LiO2 (Pa-3); r²SCAN; lattice parameter a 4.771 Å; density ρ 2.382 g/cm³; average nearest-neighbor distance 1.585 Å; shortest O–X distance (X in the first shell) 1.342 Å; largest O–ligand distance in the first coordination shell 1.342 Å
Zr3TiO8 (zirconium titanium oxide) (P-43m), at 2.5 GPa; HSE; lattice parameter a 5.045 Å; density ρ 5.812 g/cm³; average nearest-neighbor distance 1.989 Å; shortest O–X distance (X in the first shell) 1.848 Å; largest O–ligand distance in the first coordination shell 2.090 Å; dilatation ΔV/V -1.045 %
C10H12Br2CuN4O2 (P-1); r²SCAN+D3(BJ); lattice parameter a 3.928 Å; lattice parameter b 7.421 Å; c 11.38 Å; density ρ 2.254 g/cm³; average nearest-neighbor distance 1.263 Å; shortest Cu–X distance (X in the first shell) 2.004 Å; vs measured: a = 3.926, b = 7.471, c = 11.568 Å (single crystal, 123 K, single-crystal X-ray diffraction, on the paper's own axes)
In3GaAs3Sb (P4/mmm); r²SCAN; lattice parameter a 4.067 Å; c 11.44 Å; density ρ 6.679 g/cm³; average nearest-neighbor distance 2.718 Å
CFN (Imm2); r²SCAN+D3(BJ) (remark: doubtful); lattice parameter a 4.139 Å; lattice parameter b 4.319 Å
Tl3AsS3 (R3m), +1.6% biaxial strain in the (0001) plane; GGA-PBEsol; lattice parameter a 9.598 Å; c 6.848 Å; density ρ 7.152 g/cm³; average nearest-neighbor distance 2.587 Å; shortest As–X distance (X in the first shell) 2.270 Å; largest As–ligand distance in the first coordination shell 2.270 Å; vs measured: unstrained Tl3AsS3 (ellisite, R3m): a = 9.571, c = 6.989 Å (hexagonal axes, X-ray diffraction), density 7.18 g/cm³ (calculated from X-ray cell)
RbAlP (rubidium aluminum phosphide) (C2/m), -1.6% [010] uniaxial strain; HSE; lattice parameter a 10.71 Å; lattice parameter b 3.892 Å; c 8.476 Å; density ρ 3.085 g/cm³; average nearest-neighbor distance 2.684 Å; shortest Rb–X distance (X in the first shell) 3.192 Å
Ti4MoSi3 (Cmmm), at 2 GPa; r²SCAN; lattice parameter a 5.620 Å; lattice parameter b 11.59 Å; c 3.583 Å; density ρ 5.290 g/cm³; average nearest-neighbor distance 2.658 Å; shortest Si–X distance (X in the first shell) 2.637 Å
Cu5Al3 intermetallic (P3m1); GGA-PBEsol; lattice parameter a 2.693 Å; c 16.42 Å; density ρ 6.421 g/cm³; average nearest-neighbor distance 2.534 Å
Ta4V6GeSi (P-3m1), +1% (0001) biaxial strain; r²SCAN; lattice parameter a 4.996 Å; c 8.296 Å; density ρ 10.47 g/cm³; average nearest-neighbor distance 2.607 Å; shortest V–X distance (X in the first shell) 2.415 Å; largest V–ligand distance in the first coordination shell 2.581 Å
IrPtNi2Al4 (I4mm); r²SCAN; lattice parameter a 4.061 Å; c 12.60 Å; density ρ 9.793 g/cm³; average nearest-neighbor distance 2.535 Å; shortest Ir–X distance (X in the first shell) 2.534 Å; largest Ir–ligand distance in the first coordination shell 3.164 Å
Ba3Sr5Ti8O24 (barium strontium titanium oxide) (P4/mmm), -1.5% (110) biaxial strain; r²SCAN; lattice parameter a 7.869 Å; c 7.771 Å; density ρ 5.582 g/cm³; average nearest-neighbor distance 2.101 Å; shortest Sr–X distance (X in the first shell) 2.718 Å; largest Sr–ligand distance in the first coordination shell 2.844 Å
Sb4Se3 (R-3m); rev-vdW-DF2; lattice parameter a 4.166 Å; c 39.44 Å; density ρ 6.083 g/cm³; average nearest-neighbor distance 2.886 Å; shortest Sb–X distance (X in the first shell) 2.847 Å; largest Sb–ligand distance in the first coordination shell 3.016 Å
CdHg2Zn2Se5 (R3m); r²SCAN; lattice parameter a 4.209 Å; c 104.2 Å; density ρ 6.477 g/cm³; average nearest-neighbor distance 2.545 Å
ZnInGeAs3 (Cm), +3% (001) biaxial strain; r²SCAN; lattice parameter a 14.00 Å; lattice parameter b 4.224 Å; c 5.704 Å; density ρ 5.213 g/cm³; average nearest-neighbor distance 2.494 Å; shortest In–X distance (X in the first shell) 2.644 Å
MnGaGe (manganese gallium germanide) (P4/nmm), -2% (001) biaxial strain; GGA-PBEsol; lattice parameter a 3.814 Å; c 5.829 Å; density ρ 7.728 g/cm³; average nearest-neighbor distance 2.494 Å; shortest Mn–X distance (X in the first shell) 2.498 Å; largest Mn–ligand distance in the first coordination shell 2.697 Å; vs measured: unstrained MnGaGe (P4/nmm): a = 3.966, c = 5.885 Å
LaCr4Se8 (lanthanum chromium selenide) (R-3m), without spin polarization; r²SCAN; lattice parameter a 6.952 Å; c 21.01 Å; density ρ 5.543 g/cm³; average nearest-neighbor distance 2.474 Å
Ti4CuNi intermetallic (P4/mmm); r²SCAN; lattice parameter a 2.962 Å; c 10.14 Å; density ρ 5.852 g/cm³; average nearest-neighbor distance 2.645 Å; shortest Ni–X distance (X in the first shell) 2.599 Å; largest Ni–ligand distance in the first coordination shell 2.599 Å
TaNbN2 (tantalum niobium nitride) (Cm), at 12 GPa; r²SCAN; lattice parameter a 13.18 Å; lattice parameter b 3.100 Å; c 5.349 Å; density ρ 10.04 g/cm³; average nearest-neighbor distance 1.949 Å; shortest N–X distance (X in the first shell) 1.940 Å
Sc4CoRu3C8 (scandium cobalt ruthenium carbide) (I-42m), at 6 GPa; r²SCAN; lattice parameter a 4.893 Å; c 14.60 Å; density ρ 6.063 g/cm³; average nearest-neighbor distance 1.761 Å; shortest Ru–X distance (X in the first shell) 2.103 Å; largest Ru–ligand distance in the first coordination shell 2.201 Å
LaGaN2 (P3121), -3.6% uniaxial strain along [0001]; HSE; lattice parameter a 5.715 Å; c 6.285 Å; density ρ 6.631 g/cm³; average nearest-neighbor distance 2.043 Å; shortest La–X distance (X in the first shell) 2.479 Å; largest La–ligand distance in the first coordination shell 2.499 Å
Mg2Zn3S2Te3 (R3m), -1% [1-100] uniaxial strain; HSE; lattice parameter a 4.186 Å; c 52.14 Å; density ρ 4.325 g/cm³; average nearest-neighbor distance 2.497 Å; shortest S–X distance (X in the first shell) 2.345 Å; largest S–ligand distance in the first coordination shell 2.518 Å
Ge5Se3Te2 (C2/m), at 1.5 GPa; r²SCAN; lattice parameter a 13.42 Å; lattice parameter b 4.049 Å; c 9.860 Å; density ρ 6.086 g/cm³; average nearest-neighbor distance 2.806 Å
C14H16Ag2N6O8 (P-1), at 2 GPa; r²SCAN+D3(BJ); lattice parameter a 7.426 Å; lattice parameter b 7.847 Å; c 8.566 Å; density ρ 2.482 g/cm³; average nearest-neighbor distance 1.193 Å; shortest N–X distance (X in the first shell) 1.246 Å; vs measured: C14H16Ag2N6O8 (P-1): a = 8.076, b = 8.084, c = 8.808 Å (153 K, on the paper's own axes)
α-molybdenum diboride (P6/mmm), +1.5% (11-20) biaxial strain; r²SCAN; lattice parameter a 3.045 Å; c 3.374 Å; density ρ 7.292 g/cm³; average nearest-neighbor distance 1.967 Å; shortest Mo–X distance (X in the first shell) 2.421 Å; largest Mo–ligand distance in the first coordination shell 2.446 Å; vs measured: unstrained MoB2 (C32, P6/mmm): a = 3.026, c = 3.12 Å (75 at% B); unstrained MoB2 (hexagonal, P6/mmm): density 7.99 g/cm³ (theoretical density from lattice)
Pt2Al3 intermetallic (P-3m1), +1.2% [0001] uniaxial strain; r²SCAN; lattice parameter a 4.193 Å; c 5.257 Å; density ρ 9.772 g/cm³; average nearest-neighbor distance 2.529 Å; shortest Al–X distance (X in the first shell) 2.517 Å; largest Al–ligand distance in the first coordination shell 3.051 Å; vs measured: unstrained Pt2Al3 (Ni2Al3 type, P-3m1): a = 4.207, c = 5.173 Å (powder XRD with LaB6 standard); unstrained Pt2Al3 (phase not stated): density 9.862 g/cm³ (phase stable below 1794 K, X-ray)
Ba2MnO3 (barium manganese oxide) (P-3m1); HSE (remark: doubtful: two programs disagree under PBEsol); lattice parameter a 3.646 Å
Zr27O49 (zirconium oxide) (P3m1); r²SCAN; lattice parameter a 3.579 Å; c 79.58 Å; density ρ 6.108 g/cm³; average nearest-neighbor distance 2.177 Å; shortest O–X distance (X in the first shell) 2.081 Å; largest O–ligand distance in the first coordination shell 2.599 Å
CrB-type vanadium monoboride; r²SCAN; lattice parameter a 3.033 Å; lattice parameter b 8.011 Å; c 2.959 Å; density ρ 5.703 g/cm³; average nearest-neighbor distance 2.007 Å; shortest B–X distance (X in the first shell) 1.789 Å; vs measured: a = 3.062, b = 8.05, c = 2.973 Å (295 K, diffraction, on the paper's own axes), density 5.6 g/cm³ (specific gravity)
Hf3GeN (Cmcm), +1.6% (100) biaxial strain; r²SCAN; lattice parameter a 3.368 Å; lattice parameter b 11.21 Å; c 8.626 Å; density ρ 12.69 g/cm³; average nearest-neighbor distance 2.351 Å; shortest N–X distance (X in the first shell) 2.239 Å
Sr2AuZn intermetallic (P2_1/m), -0.75% (001) biaxial strain; r²SCAN; lattice parameter a 6.249 Å; lattice parameter b 4.487 Å; c 9.067 Å; density ρ 6.020 g/cm³; average nearest-neighbor distance 2.984 Å; shortest Zn–X distance (X in the first shell) 2.664 Å
AlB4N5 (I-4); GGA-PBEsol; lattice parameter a 5.937 Å; c 3.790 Å; density ρ 3.487 g/cm³; average nearest-neighbor distance 1.596 Å